cubic perovskite sodium magnesium trifluoride / GW (G0W0@PBE) / theoretical E<sub>g</sub> 10.40 eV
K<sub>2</sub>OS<sub>3</sub>Y<sub>2</sub> (Pm, No. 6) / DFT-PBE / theoretical minimum direct energy gap 2.340 eV
Cs<sub>2</sub>SnF<sub>6</sub> (cesium hexafluorostannate(IV)) (P-3m1, No. 164) / CHGNet 0.3.0 (machine-learned potential) / B<sub>0</sub> 20 GPa
HfS<sub>8</sub>Sn<sub>2</sub>Zr (C2/m, No. 12), uniaxial [010] strain of -0.5% / DFT-PBEsol (remark: doubtful: the gap is so narrow that the bands may be inverted) / m<sub>h</sub>* (harmonic average over directions) 0.621 m₀
LaScO<sub>3</sub> (lanthanum scandium oxide) (P3m1, No. 156), at 8 GPa / rSCAN (remark: doubtful) / m<sub>h</sub>* (harmonic average over directions) 2.064 m₀
cuprite (dicopper oxide), uniaxial [110] strain of +4.5% / MACE-MPA-0 (machine-learned potential) / wavenumber of the lowest-lying optical phonon at the Brillouin zone centre (negative if imaginary) 48.96 cm⁻¹
Ga<sub>2</sub>SeTe, atomically thin sheet / DFT-r2SCAN (remark: doubtful) / ionization energy 5.40 eV
ZrSSe, sheet, on the lattice of PtSSe / DFT-PBE / ionization energy 5.66 eV
Ga<sub>4</sub>SSe<sub>2</sub>Te (R3m, No. 160) / PBE+D3 / effective mass of electrons 0.11 m₀
CsHf<sub>2</sub>O<sub>6</sub>Sc (Amm2, No. 38) / DFT-PBE / m<sub>h</sub>* (harmonic average over directions) 1.909 m₀
Hf2Ti3SiCN3 (Imm2), at 3 GPa / PET-OMAD-S (machine-learned potential) / V/N 12.3 Å3/atom
FeNi (Pm-3m) / AM05 / V/N 11.0 Å3/atom; vs experiment: FeNi (P4/mmm): volume 11.49 Å³/atom (diffraction)
hexagonal YAlO3 (P63/mmc) / MACE-MPA-0 (machine-learned potential) / V/N 12.1 Å3/atom; vs experiment: volume 12.34 Å³/atom (diffraction)
GaInTe<sub>2</sub> (P3m1, No. 156) / PBE+D3(BJ) / formation energy from the elements -0.28 eV per atom
CsGeI2Br (Pmmm) / DFT-PBEsol / theoretical minimum direct energy gap 1.701 eV
CuIn (Pm-3m, No. 221) / DFT-PBEsol / density of states N(E) averaged over approximately E<sub>F</sub> ± 0.2 eV 0.392 states/eV per atom / ΔE (vs. P3m1 phase) -82.14 meV/atom
phenacite-type germanium(IV) nitride, uniaxial [1-100] strain of +1% / HSE06@PBE / theoretical E<sub>g</sub> 3.58 eV
Mg2TiGeO6 (R3) / rigid-ion Morse (force field) / wavenumber of the lowest-lying optical phonon at the Brillouin zone centre (negative if imaginary) 208.3 cm⁻¹
InGaZnO<sub>4</sub> (indium gallium zinc oxide) (R3m, No. 160), (0001) in-plane biaxial strain of +1.6% / DFT-PBE / theoretical E<sub>g</sub> 1.10 eV; vs experiment: unstrained InGaZnO4 (R-3m): band gap 3.5 eV (single crystal)
Mg<sub>2</sub>O<sub>6</sub>TiZr (P4/mmm, No. 123), at 5 GPa, relaxed from the Cmmm structure / DFT-HSE06 / theoretical minimum direct energy gap 2.510 eV
HfZrCr4N6 (P3m1) / RPBE / magnetic moment 0.82 μB per atom
Ge<sub>5</sub>Si<sub>7</sub> (P3m1, No. 156) / DFT-PBE / formation energy from the elements 0.02 eV per atom
MgZnIn4O8 (F-43m) / PW91 / V/N 13.4 Å3/atom
TaNbW2 (P2/m), -1.5% uniaxial strain along [010] / DFT-PBE / cell length a 2.827 Å / b-axis lattice constant 4.502 Å / unit cell dimension c 5.393 Å / calculated density 15.74 g/cm³ / average nearest-neighbor distance ⟨d<sub>NN</sub>⟩ 2.774 Å / minimum first-shell distance around Ta 2.779 Å